Relaxed structures from a DFT study of 3C-SiC (F-43m) with Zn on 1.56% of the C sites (7.6×10²⁰ cm⁻³); periodic array of neutral dopants, at the undoped r2SCAN lattice

They can include metastable forms, forms that only their symmetry keeps from distorting, and reference structures, such as a clean host or a free molecule. Many lattices were held, and may come from another functional.

A doped cell (63 C, 64 Si and 1 Zn atoms, net moment 2 μB), relaxed in r2SCAN on the undoped crystal's lattice:
128
Lattice="0 8.7134 8.7134 8.7134 0 8.7134 8.7134 8.7134 0" pbc="T T T"
Si 4.357 4.357 0.002
C 1.094 1.138 1.138
C 3.269 3.269 1.09
C 5.444 5.445 1.09
C 7.576 7.619 1.138
Si 4.357 2.178 2.178
Si 2.18 4.357 2.178
Si 6.535 4.357 2.178
Si 4.357 6.533 2.178
Si 8.712 6.534 2.185
Si 10.893 8.715 2.185
C 3.269 1.09 3.269
C 1.093 3.268 3.268
C 5.446 3.268 3.268
C 3.269 5.445 3.266
C 7.623 5.445 3.269
C 5.446 7.621 3.268
C 9.803 7.624 3.267
C 7.621 9.806 3.271
Si 4.357 0.002 4.357
Si 2.18 2.178 4.357
Si 6.535 2.178 4.357
Si 4.357 4.357 4.357
Si 8.712 4.357 4.357
Si 6.535 6.533 4.357
Si 10.893 6.534 4.357
Si 8.712 8.714 4.357
Si 6.535 10.892 4.357
C 5.444 1.09 5.445
C 3.269 3.266 5.445
C 7.623 3.269 5.445
C 1.094 5.397 5.397
C 5.447 5.445 5.445
C 9.803 5.446 5.446
C 3.316 7.619 5.397
C 7.624 7.624 5.446
C 11.981 7.624 5.446
C 5.45 9.806 5.443
C 9.802 9.803 5.446
C 7.621 11.977 5.443
Si 4.357 2.178 6.533
Si 8.712 2.185 6.534
Si 6.535 4.357 6.533
Si 10.893 4.357 6.534
Si 4.363 6.534 6.534
Si 8.713 6.534 6.534
Si 13.07 6.534 6.534
Si 6.535 8.714 6.534
Si 10.892 8.714 6.534
Si 15.242 8.715 6.534
Si 8.712 10.891 6.534
Si 10.893 13.063 6.534
C 7.576 1.138 7.619
C 5.446 3.268 7.621
C 9.803 3.267 7.624
C 3.316 5.397 7.619
C 7.624 5.446 7.624
C 11.981 5.446 7.624
Zn 1.089 7.624 7.624
C 5.445 7.624 7.624
C 9.803 7.624 7.624
C 14.16 7.624 7.624
C 7.624 9.803 7.624
C 11.981 9.803 7.624
C 3.316 9.851 7.629
C 5.446 11.981 7.628
C 9.803 11.982 7.624
C 7.576 14.111 7.629
Si 10.893 2.185 8.715
Si 8.712 4.357 8.714
Si 6.535 6.534 8.714
Si 10.892 6.534 8.714
Si 15.242 6.534 8.715
Si 4.363 8.715 8.715
Si 8.713 8.714 8.714
Si 13.07 8.714 8.714
Si 6.535 10.892 8.715
Si 10.893 10.891 8.714
Si 15.226 10.914 8.716
Si 13.093 13.047 8.716
Si 8.712 13.063 8.715
Si 17.272 8.868 8.868
Si 11.046 15.094 8.868
C 7.621 3.271 9.806
C 5.45 5.443 9.806
C 9.802 5.446 9.803
C 7.624 7.624 9.803
C 11.981 7.624 9.803
C 5.447 9.804 9.804
C 9.803 9.803 9.803
C 14.155 9.806 9.806
C 7.623 11.979 9.804
C 11.984 11.977 9.806
C 3.316 7.629 9.851
C 9.798 14.111 9.851
Si 6.535 4.357 10.892
Si 8.712 6.534 10.891
Si 6.535 8.715 10.892
Si 10.893 8.714 10.891
Si 15.226 8.716 10.914
Si 8.712 10.892 10.892
Si 13.07 10.892 10.892
Si 17.424 10.914 10.914
Si 10.895 13.047 10.914
Si 13.093 15.245 10.914
C 7.621 5.443 11.977
C 5.446 7.628 11.981
C 9.803 7.624 11.982
C 7.623 9.804 11.979
C 11.984 9.806 11.977
C 9.799 11.981 11.981
C 14.159 11.981 11.981
C 11.984 14.156 11.985
Si 13.093 8.716 13.047
Si 10.895 10.914 13.047
Si 17.424 13.047 13.047
Si 15.226 15.245 13.047
Si 10.893 6.534 13.063
Si 8.712 8.715 13.063
Si 13.07 13.07 13.07
C 7.576 7.629 14.111
C 9.798 9.851 14.111
C 11.984 11.985 14.156
C 14.155 14.156 14.156
Si 11.046 8.868 15.094
Si 17.272 15.094 15.094
Si 13.093 10.914 15.245
Si 15.226 13.047 15.245
